Simulation summary

hexagonal Al3IrHf2 [No. 194], neutral Al on the Ir site (AlIr), 36-atom cell, from the pure elements
functional: r2SCAN-L
remark: doubtful: it includes the strain energy of another functional's geometry
formation enthalpy: 1.47 eV

rock-salt YN [No. 225], Sr substituting for Y (SrY), 1 in 27
functional: HSE
remark: doubtful: the run may have ended in a false, metastable or unconverged electronic or spin state
calculated energy gap between occupied and unoccupied states: 0.000 eV

orthorhombic CuPd2Ni2 [No. 63]
functional: EAM (force field)
B_0: 141 GPa

bromellite (BeO)
functional: r2SCANh
calculated widest gap in the density of states around E_F: 9.537 eV
calculated energy gap between occupied and unoccupied states: 9.537 eV
observed: band gap = 10.6 eV (wurtzite)

orthorhombic Fe3Sr2O3S2 [No. 55]
functional: r²SCAN
unit-cell edge length a: 7.454 Å
unit-cell parameter b: 10.09 Å
lattice parameter c: 3.960 Å

chalcopyrite AlCuS2 [No. 122], Fe substituting for Al (FeAl), 1 in 8
functional: r²SCAN
unit-cell edge length a: 5.293 Å
lattice parameter c: 10.48 Å
mean dopant–neighbour distance over the 4 closest atoms: 2.285 Å
volumetric strain based on volume per atom: 0.184 %

monoclinic Au2RbCs3P2 [No. 6]
functional: GGA-PBEsol
volume: 32.6 Å^3/atom

SnGeO2 [Pc]
functional: r2SCAN+rVV10
E_form: -1.38 eV per atom

YLuO3 [R-3]
functional: DD-r2SCANH
calculated widest gap in the density of states around E_F: 7.101 eV
calculated energy gap between occupied and unoccupied states: 7.101 eV

orthorhombic SnCuZr (010) surface [No. 62], 8.6 Å film
functional: GGA-PBEsol
surface energy: 1.62 J/m^2

trigonal Al3In2Sc3N8 [No. 156], neutral In vacancy (VIn) (site 2 of 2), 48-atom cell
functional: DD-r2SCANH
calculated energy gap between occupied and unoccupied states: 1.525 eV
net μ_spin per cell: 3 Bohr magnetons
maximum site-projected spin moment: 0.758 Bohr magnetons

Cu2InAlTe4 [I-42m], (100) surface, 15.2 Å film
functional: optPBE-vdW
electron affinity (EA): 4.02 eV

orthorhombic ordered Ge0.75Si0.25 [No. 63], neutral Si on the Ge site (SiGe) (next to 4 Ge), 32-atom cell
functional: r²SCAN
calculated widest gap in the density of states around E_F: 0.504 eV
calculated energy gap between occupied and unoccupied states: 0.504 eV

monoclinic RhK2Rb2O4 [No. 12], Fe substituting for Rh (FeRh), 1 in 4
functional: r2SCAN0
calculated widest gap in the density of states around E_F: 3.607 eV
calculated energy gap between occupied and unoccupied states: 3.607 eV
net μ_spin per cell: 13 Bohr magnetons
maximum site-projected spin moment: 3.237 Bohr magnetons

orthorhombic ordered InAs0.75Sb0.25 [No. 25], neutral In vacancy (VIn) (next to 3 As and 1 Sb), 32-atom cell
functional: r²SCAN
mean outward relaxation of the nearest neighbours around the defect: -0.353 Å
largest atomic shift in the host crystal: 0.513 Å

Y5AgCu2 [I4/mcm]
functional: GGA-PBEsol
density of electronic states g(E) within roughly 0.4 eV on either side of the Fermi level: 1.191 states/eV per atom

rhombohedral ordered BaS0.25Se0.75 [No. 166], neutral Ba vacancy (VBa) (next to 3 S and 3 Se), 32-atom cell, from the pure elements
functional: HSE
remark: doubtful: it includes the strain energy of another functional's geometry
formation enthalpy: 8.00 eV

Cs2MoO2S2 [C2/c], (001) surface, 13.1 Å film
functional: SG4
electron affinity (EA): 2.84 eV

tetragonal Al2Ag2La [No. 129], neutral Al vacancy (VAl) (5-fold site), 40-atom cell
functional: vdW-DF
density of electronic states g(E) within roughly 0.4 eV on either side of the Fermi level: 0.634 states/eV per atom

rhombohedral CdRb3KP2 [No. 160]
functional: r²SCAN
B_0: 16 GPa

Sn5Ge6Si5 [P1], neutral Ge vacancy (site 2 of 6), 32-atom cell, from the pure elements
functional: PET-MAD-S 1.6 (machine-learned potential)
remark: doubtful: a label or description may not fit the structure that was computed
formation enthalpy: 1.64 eV

monoclinic Ni2Co3Fe (110) surface [No. 12], 9.6 Å film
functional: HSE
remark: doubtful: the run may have ended in a false, metastable or unconverged electronic or spin state
E_vac − E_F: 4.40 eV

rhombohedral CoTlF6 [No. 148], Ge substituting for Tl (GeTl), 1 in 4
functional: HISS
net μ_spin per cell: 15 Bohr magnetons
maximum site-projected spin moment: 3.343 Bohr magnetons

orthorhombic SnClBr [No. 62], neutral Br vacancy (VBr), 24-atom cell, from the pure elements
functional: r2SCAN+rVV10
formation enthalpy: 3.17 eV

monoclinic Bi2Ba2O2Te3 (010) surface [No. 12], 4.3 Å film
functional: GGA-PBEsol
calculated electronic band gap: 1.82 eV

LaCu2P2 [I4/mmm], (100) surface, 7.7 Å film
functional: HSE
density of electronic states g(E) within roughly 0.2 eV on either side of the Fermi level: 0.215 states/eV per atom

rhombohedral PdMgSrBa [No. 160], neutral Pd on the Sr site (PdSr), 28-atom cell, from the pure elements
functional: HSE
remark: doubtful: it includes the strain energy of another functional's geometry
formation enthalpy: 0.26 eV

PtCu3 [Pm-3m], Mo substituting for Pt, 1 in 8
functional: r2SCAN+SOC
density of electronic states g(E) within roughly 0.4 eV on either side of the Fermi level: 0.513 states/eV per atom

BaZn2Bi2 [P-3m1], (10-11) surface, 3.6 Å film
functional: HSE
calculated lowest direct bandgap: 0.946 eV

tetragonal BaSe2S (100) surface [No. 113], 14.1 Å film
functional: HSE
ionization potential: 5.60 eV

orthorhombic MoP2 [No. 36], As substituting for Mo (AsMo), 25% As
functional: HSE
density of electronic states g(E) within roughly 0.4 eV on either side of the Fermi level: 0.211 states/eV per atom

monoclinic Mo2W3S5Se5 [No. 8]
functional: rVV10
E_form: -0.72 eV per atom